Simulation summary

- Ba2ThS6 (P4_2/nmc, no. 137): DFT-HSE06 theoretical lowest direct bandgap 2.34 eV, theoretical band gap including spin-orbit coupling 2.28 eV, theoretical smallest direct gap including spin–orbit coupling (SOC) 2.34 eV; vs experimental value: band gap = 2.46 eV (optical measurement)
- Bi3AsTe2 (C2/c, no. 15): DFT-HSE06 theoretical band gap 0.00 eV
- Ti3VRu2 (P4/mmm): DFT-r2SCAN magnetic moment per atom 0.00 μ_B/atom
- Y2TiIr4Si3 (P-4m2): DFT-r2SCAN mean atomic volume 17.0 Å³/atom
- Mg2Ga3CrS8 (R-3m, no. 166): DFT-r2SCAN separation of the two highest valence bands in the VBM spin channel 0.00 eV
- Tl2MnUTe4 (P2/m, no. 10): r2SCAN+rVV10 theoretical band gap 0.00 eV
- Cr5SnSe8 (Cm, no. 8): DFT-r2SCAN mean energy of the filled selenium 4p states measured from the Fermi level -3.55 eV
- Zr3TiFe8 (R3m): DFT-r2SCAN Ti-site Vzz -0.09 ×10²¹ V/m², Ti-site field-gradient asymmetry parameter 0.00, magnitude of the Ti quadrupole coupling constant 0.521 MHz, highest NQR transition frequency for Ti 0.112 MHz
- ScPtAl2 (Cmcm, no. 63): DFT-r2SCAN magnitude of the Al quadrupole coupling constant 5.32 MHz, highest NQR transition frequency for Al 1.59 MHz
- Cu2CoBr5 (Cm, no. 8): r2SCAN+U+rVV10 PDOS(EF) of copper 3d orbitals per eV per atom of Cu 0.77, PDOS(EF) of cobalt 3d orbitals per eV per atom of Co 0.023, PDOS(EF) of bromine 4p orbitals per eV per atom of Br 0.26
- Mg2Pt3Al9 (Cmcm, no. 63): DFT-r2SCAN Mg-site Vzz 0.36 ×10²¹ V/m², Mg-site field-gradient asymmetry parameter 0.40, magnitude of the Mg quadrupole coupling constant 1.73 MHz, highest NQR transition frequency for Mg 0.505 MHz
- TlCoMnSe3 (P21/m): DFT-r2SCAN average Bader volume of Tl 30.2 Å³, average Bader volume of Co 13.1 Å³, average Bader volume of Mn 12.3 Å³, average Bader volume of Se 30.9 Å³